Calculations on the (001) surface of Ta2TiC3 in Immm (18.8 Å film) with GGA-PBE yield a WF of 3.99 eV. With GGA-PBE, we obtain for a film, in (110) orientation, of CoFe (≈10 Å thick, Fe → Al substitution at the outermost Fe sites) a WF of 4.59 eV. With LDA, we obtain for the (110) surface of CoNiAl2 in P4/mmm (4.1 Å film) a WF of 4.85 eV. When Lu (P63/mmc) is measured, the work function is 3.3 eV (experimental value quoted from Michaelson's 1977 compilation). With r²SCAN, we obtain for hexagonal close-packed Lu(0001) surface (t$_{film}$ = 5.5 Å) a WF of 3.39 eV. Calculations on orthorhombic CoPd$_{2}$Ni(110) surface in Pmm2 (t$_{film}$ = 8.5 Å) with GGA-PBEsol yield a WF of 5.13 eV. Calculations on trigonal PbSnBi$_{2}$(11-20) surface in P3m1 (t$_{film}$ = 10.1 Å) with GGA-PBE yield a WF of 4.03 eV. With GGA-PBE, we obtain for the (10-10) surface of CrMoN2 in P63/mmc (4.8 Å film) (remark: doubtful) a WF of 4.68 eV. With LDA, we obtain for the (11-20) surface of MnFePt in P3m1 (5.1 Å film) (remark: doubtful) a WF of 5.18 eV. Calculations on a (110) film of LiIrGa2 (about 8 Å thick) with rev-vdW-DF2 yield a WF of 4.23 eV. With GGA-PBEsol, we obtain for a (100) film of IrRh5 (about 13 Å thick ({111} on the underlying cubic axes), with Pt for the outermost Rh) a WF of 5.72 eV. Calculations on a neutral Se vacancy in a sheet of HfSe2 (under +1% of biaxial strain in its plane, 36-atom cell) with GGA-PBEsol yield a WF of 4.77 eV. With GGA-PBE, we obtain for tetragonal SrPd$_{2}$As$_{2}$(100) surface in P4/nmm (t$_{film}$ = 9.0 Å) a WF of 3.95 eV. Calculations on tetragonal ordered Hf$_{0.5}$Zr$_{0.5}$C(110) surface in P4/mmm (t$_{film}$ = 4.6 Å) with GGA-PBE (remark: doubtful) yield a WF of 3.03 eV. With WC, we obtain for the (001) surface of cubic NiP2 in Pa-3 (13.5 Å film) a WF of 4.98 eV. Experimentally, TiSi2 (Fddd) has a work function of 3.95 eV. Calculations on the (100) surface of C54 TiSi2 in Fddd (4.8 Å film) with GGA-PBEsol yield a WF of 3.96 eV. With GGA-PBE, we obtain for the (100) surface of Nb3Co8 in C2/m (4.0 Å film) a WF of 4.25 eV.